optB88-vdW gives alpha-GeSe a volume per atom of 25.4 Å³/atom. When GeSe (Pnma) is measured, the volume is 22.91 Å³/atom (diffraction).
r²SCAN predicts that a neutral N vacancy in Ta2W2CN (P2/m) (24-atom cell, from the pure elements) (remark: doubtful: it includes the strain energy of another functional's geometry) has a defect formation enthalpy ΔH$_{f}$ of 1.90 eV.
PBE predicts that the (111) surface of L12 AlFe3 (Pm-3m) (4.2 Å film) has a work function of 4.81 eV.
PBEsol gives the (100) tetragonal BaNi$_{2}$As$_{2}$ surface (8.2 Å slab) a nearest-neighbor distance averaged over all atoms of 2.492 Å, an extent of the slab's atomic coordinates along the surface normal of 6.397 Å and a shortest nearest-neighbor distance of 2.263 Å.